First-principles data

When KSb [P21/c] is calculated with r²SCAN+D3, the formation energy per atom is -0.58 eV per atom. As measured, KSb (P21/c) has a formation enthalpy of -83 kJ/mol (298 K, thermochemical tables).
We ran r2SCAN on Pd2Tl [P63/mmc] and found that its formation energy per atom is -0.22 eV per atom.
When Ni4PdPt [C2/m] is calculated with r2SCAN, the formation energy per atom is -0.03 eV per atom.
We ran r2SCAN on Rb2LiNiF6 [I4/mmm] and found that its formation energy per atom is -2.69 eV per atom.
When ScF3 [Pm-3m] is calculated with r2SCAN, the formation energy per atom is -4.26 eV per atom. As measured, it has a formation enthalpy of -4.2214 eV/atom (298 K).
When Ti3N4 [P63/m] is calculated with PBE, the formation energy per atom is -1.30 eV per atom.
We ran r²SCAN+rVV10 on ScCoGeH2 [P-6m2] and found that its formation energy per atom is -0.43 eV per atom.
We ran PBE on NbWNi2B2 [Pmn21] and found that its formation energy per atom is -0.49 eV per atom.